First-principles data

Formula; Symmetry; System; Method; Remark; Result; measured
Na3MoO4; I-42m; -; LDA; doubtful: it includes the strain energy of another functional's geometry; enthalpy of formation -2.06 eV/atom; -
thortveitite-type Lu₂Si₂O₇; -; +3.38% shear, axes [001] and [010]; HSE06; -; "computed minimum vertical band gap 6.493 eV; ΔE vs. the undeformed cell 3.613 meV per atom; shear stress σs 2.714 GPa"; unstrained Lu2Si2O7 (C2/m): optical gap 7.15 eV (10 K, exciton peak in synchrotron VUV luminescence excitation)